Simulation summary

We ran PBEsol on LaSc2Cu (space group P4mm) (remark: without LO-TO splitting) and found that its top optical phonon is 196 cm⁻¹.
When SnSiO4 (space group Cmmm, no. 65) ([001] axis strained uniaxially by -1%) is calculated with r2SCAN (remark: without LO-TO splitting), the top optical phonon is 862 cm⁻¹.
We ran PET-MAD-S 1.6+D3(BJ) (machine-learned potential) on In3Al2AsSb4 (space group R3m, no. 160) (pressure: 1 GPa) (remark: without LO-TO splitting) and found that its top optical phonon is 363 cm⁻¹.
When open-framework Si (Si24) ([010] axis strained uniaxially by -1.6%) is calculated with GFN1-xTB (tight binding) (remark: without LO-TO splitting), the top optical phonon is 491 cm⁻¹. In the lab, unstrained Si (diamond, Fd-3m) shows a highest zone-centre phonon of 520.2 cm⁻¹ (single crystal, 298 K, Raman scattering).
We ran HSE06 on Ga2PN (space group P4/mmm, no. 123) (+1.2% equibiaxial strain in (001)) (remark: without LO-TO splitting) and found that its top optical phonon is 401 cm⁻¹.
When Hf3C2F (space group P-3m1, no. 164) is calculated with HSE06 (remark: without LO-TO splitting), the top optical phonon is 640 cm⁻¹.
When Ta6GaSb (space group Pm-3, no. 200) is calculated with PET-OMat-S (machine-learned potential) (remark: without LO-TO splitting), the top optical phonon is 211 cm⁻¹.
We ran PBEsol on Ta9Sn2Pb (space group C2/m, no. 12) (-3.6% equibiaxial strain in (100)) (remark: without LO-TO splitting) and found that its top optical phonon is 210 cm⁻¹.
When BaZrN2 (space group I-42d, no. 122) is calculated with PET-MAD-S 1.6 (machine-learned potential) (remark: without LO-TO splitting), the top optical phonon is 773 cm⁻¹.
We ran PBEsol on Zn2InAl2 (space group I4/mmm, no. 139) (remark: without LO-TO splitting) and found that its top optical phonon is 302 cm⁻¹.
When Pb4SSe2Te (space group R3m, no. 160) (ε_biax = +3% in the (11-20) plane, all other strains zero) is calculated with PBEsol (remark: without LO-TO splitting), the top optical phonon is 186 cm⁻¹.
We ran MACE-MPA-0 (machine-learned potential) on Zn2GeO4 (space group Cmmm, no. 65) (lattice parameters set to Zn2SnO4 values) (remark: without LO-TO splitting) and found that its top optical phonon is 594 cm⁻¹. When unstrained Zn2GeO4 (R-3) is measured, the highest zone-centre phonon is 802 cm⁻¹ (micro-Raman).
When HfZrCoNi (space group Amm2, no. 38) (ε_biax = +2% in the (001) plane, all other strains zero) is calculated with r2SCAN (remark: without LO-TO splitting), the top optical phonon is 203 cm⁻¹.
When Cr3Si (space group Fm-3m) is calculated with r2SCAN (remark: doubtful; without LO-TO splitting), the top optical phonon is 359 cm⁻¹.
When Na2Se (space group P-3m1, no. 164) is calculated with HSE03 (remark: without LO-TO splitting), the top optical phonon is 185 cm⁻¹.
We ran MACE-MPA-0 (machine-learned potential) on MgLaSn2 (space group P4/mmm, no. 123) (remark: without LO-TO splitting) and found that its top optical phonon is 180 cm⁻¹.